Calculated properties

According to HSE, CuSe₂Cl (space group P2₁/c) has a calculated Eg (direct) of 1.64 eV. Measurements on it find an optical gap of 1.6 eV (single crystal, 298 K, spectral reflectance). According to HSE, RbGeBr3 (space group R3m) has a calculated Eg (direct) of 1.26 eV. At the r²SCAN level, LiOH (space group P4/nmm) shows a volume of 8.8 A^3/atom. As measured, it has a volume of 9.08 Å³/atom (diffraction). According to r2SCAN+rVV10, AlScCO (space group P6₃mc) has an E_compound − E_competing phases of -37 meV atom⁻¹. At the r2SCAN+rVV10 level, YNa₃Cl₆ (space group C2) shows a volume of 25.8 A^3/atom. Experiment gives YNa3Cl6 (P21/c) a volume of 25.23 Å³/atom (293 K, diffraction). According to r²SCAN, Mo₃Sc₂Ge₄ (space group Pnma) has an E_f of -0.57 eV/atom. According to VASP (PBEsol), BAs doped to 10^19 cm⁻³ with silicon, grown at 1600 °C in 10^−1 bar of hydrogen with the anion chemical potential a fraction 1 of the way from the anion-poor to the anion-rich limit, and subsequently annealed at 1000 °C has a log₁₀ of the valence-band hole concentration in cm⁻³ of 19.01, an acceptor ionization energy of 0.0444 eV, a compensating charge density (log10 of the value in cm⁻³) of 16.12, a log10 of the solid solubility limit in atoms/cm³ of 20.52 and a solute supersaturation Δμ of -0.754 eV. According to r²SCAN, LaAlSi2 (space group P-3m1) has a magnetization M of 0.00 μB per atom.